Computed values

PbGe3 (space group No. 160), on the lattice of SnGe3 by DFT-r2SCAN (remark: without LO-TO splitting) => highest phonon wavenumber at q = 0 (without LO–TO splitting) 279 cm-1
Ru3CuNi2Pt2 (space group No. 69), +1% biaxial strain in the (001) plane by DFT-HSE06 => computed bandgap 0.00 eV
Co4HfNbSi4 (space group Cmmm) by r²SCAN+rVV10 => ΔH_f -0.61 eV atom⁻¹
Al4BAs5 (space group No. 160), on the lattice of Al4BP5 by DFT-PBEsol => computed min. direct gap 0.632 eV
NbW (space group No. 11) by DFT (LDA) => average DOS within approximately ±0.2 eV of the Fermi level 0.659 states/eV per atom, avg. Fermi velocity v_F 6.230 10⁵ m/s
NbMo (space group Imma) by MACE-MPA-0 (machine-learned potential) => lowest zone-centre optic mode frequency (negative when imaginary) 170.1 cm-1
BiZn3Sr3Na3As2 (space group No. 44) by r²SCAN+D4 => mixing energy relative to NaSrZnBi and NaSrZnAs in the F-43m structure -7.067 meV/atom
Pt2PdSb2 (space group No. 166) by DFT-HSE06 => average DOS within approximately ±0.2 eV of the Fermi level 0.322 states/eV per atom
LaNi2As2 (space group I4/mmm), +0.75% biaxial strain in the (001) plane by DFT-HSE06 => average DOS within approximately ±0.2 eV of the Fermi level 0.306 states/eV per atom, E_strain 1.064 meV/atom, mean in-plane stress (negative in compression) 1.518 GPa
Ga3AuSc3Si2 (space group No. 189) by DFT-r2SCAN => electrical resistivity at 300 K 80.0 μΩ-cm
YNi3Cu2 (space group P6/mmm), +1.5% biaxial strain in the (0001) plane, other dimensions held by DFT-HSE06 => lowest zone-centre optic mode frequency (negative when imaginary) 39.53 cm-1
Tl2MgSiSe4 (space group No. 121) by DFT-HSE06 => electron effective mass m* 0.30 mₑ
LaPtGa3 (space group I4mm) by PET-OMAD-S (machine-learned potential) => lowest zone-centre optic mode frequency (negative when imaginary) 60.38 cm-1
Mg2WPt3 (space group P4/mmm) by WC (remark: doubtful: it includes the strain energy of another functional's geometry) => ΔH_f -0.61 eV atom⁻¹
ordered In0.5Ga0.5Te (space group No. 156), +2.4% biaxial strain in the (0001) plane by TASK => computed min. direct gap 0.659 eV
Cd2Ba4Sb3P (space group No. 8) by DFT-r2SCAN => density ρ 5.328 g/cm³, average nearest-neighbor distance 3.037 angstrom, lattice parameter a 15.69 angstrom, unit-cell parameter b 7.018 angstrom, lattice constant c 7.375 angstrom, β angle of the conventional unit cell 116.1 °
MoZnCdMgO6 (space group No. 146) by DFT-r2SCAN => lowest zone-centre optic mode frequency (negative when imaginary) 71.06 cm-1, ε_∞ (isotropic average) 5.201, zero-frequency electronic refractive index (directional average) 2.280, n_e − n_o -0.044
RuTaSi (space group No. 63) by DFT-PBEsol => K_0 254 GPa
stannite Cu2CdSnSe4 (space group I-42m) by vdW-DF-cx => cell volume per atom 24.7 Å³ per atom [measured: volume = 24.26 Å³/atom (diffraction)]
rock-salt HfC (space group Fm-3m) by DFT-HSE06 => cell volume per atom 12.5 Å³ per atom
ZnPd3 (space group No. 221), +1.5% biaxial strain in the (001) plane, other dimensions held by DFT-PBEsol (remark: without LO-TO splitting) => highest phonon wavenumber at q = 0 (without LO–TO splitting) 215 cm-1
InTe (space group R3m) by PBEsol on HSE06 bands + spin-orbit coupling => direction-averaged μ_e at room temperature 987.0 cm²/(V s), electron mobility in the ab plane at room temperature 855.6 cm²/(V s), μ_e,∥c (300 K) 1250 cm²/(V s), μ_n (∥ strain plane, avg., 300 K) 855.6 cm²/(V s), μ_n (300 K, normal to strain plane) 1250 cm²/(V s), hole mobility at room temperature averaged over x, y and z 345.5 cm²/(V s) [measured: InTe (I4/mcm): hole mobility = 21 cm²/(V s) (polycrystal, 6.8e+19 carriers per cm³, 295 K, Hall mobility, Hall effect and resistivity)]
L12 SnPd3 (space group No. 221), +3.6% biaxial strain in the (001) plane by AM05 => E_strain 23.06 meV/atom, mean in-plane stress (negative in compression) 6.411 GPa
Zn2OSe (space group No. 156), at 1 GPa by DFT-HSE06 => cell volume per atom 17.0 Å³ per atom